Calculated properties

When SnTiSrBaO$_6$ in F$\bar{4}$3m (-1.5% equibiaxial strain in (001)) is calculated with LDA, the atomic volume is 12 Å3/atom. We ran PBEsol on ZrHfO$_3$S in Pmm2 and found that its atomic volume is 15 Å3/atom. When BaCaTa2O6 in P4/mmm (at 10 GPa) is calculated with SevenNet-l3i5 (machine-learned potential), the atomic volume is 13 Å3/atom. When Ti$_5$HfN$_6$ in C2/m (+1.6% equibiaxial strain in (010)) is calculated with PET-MAD-S 1.6 (machine-learned potential), the atomic volume is 10 Å3/atom. We ran PET-OMAD-S (machine-learned potential) on W$_3$Ti$_3$Nb$_2$N$_8$ in P3m1 (+2% equibiaxial strain in (0001)) and found that its atomic volume is 10 Å3/atom. When ordered Mg$_{0.2}$Cd$_{0.8}$Te in I$\bar{4}$m2 is calculated with PBEsol, the atomic volume is 34 Å3/atom. When ReMo$_2$TaS$_8$ in P2/m (at a pressure of 4.5 GPa) is calculated with LDA, the atomic volume is 16 Å3/atom. When TiY$_2$LaO$_6$ in P3m1 is calculated with PBE, the atomic volume is 14 Å3/atom. When ordered Ti$_{0.5}$Zr$_{0.5}$N in P4/mmm (at a pressure of 4 GPa) is calculated with PET-MAD-S 1.6 (machine-learned potential), the atomic volume is 11 Å3/atom. We ran PBEsol on CdF$_2$ (cadmium(II) fluoride) in P4$_2$/mnm and found that its atomic volume is 15 Å3/atom. In experiments on CdF2 (Fm-3m), the volume is 13.03 Å³/atom (diffraction). We ran r²SCAN on B$_{13}$C$_2$ in R$\bar{3}$m (-1.5% equibiaxial strain in (10$\bar{1}$0)) and found that its atomic volume is 7 Å3/atom. We ran PBE on Al$_2$InBN$_4$ in P3m1 and found that its atomic volume is 11 Å3/atom. We ran PBEsol on SrTiO$_3$ (strontium titanium oxide) in Amm2 and found that its atomic volume is 12 Å3/atom. In the lab, SrTiO3 (Pm-3m) shows a volume of 11.91 Å³/atom (diffraction). When Ge$_2$Si$_9$C in P3m1 is calculated with PBEsol, the atomic volume is 19 Å3/atom. We ran GFN1-xTB (tight binding) on B5N2As3 in Imm2 (at 4 GPa) and found that its atomic volume is 10 Å3/atom. When ordered Si$_{0.5}$Sn$_{0.5}$ in Cm is calculated with LDA, the atomic volume is 26 Å3/atom.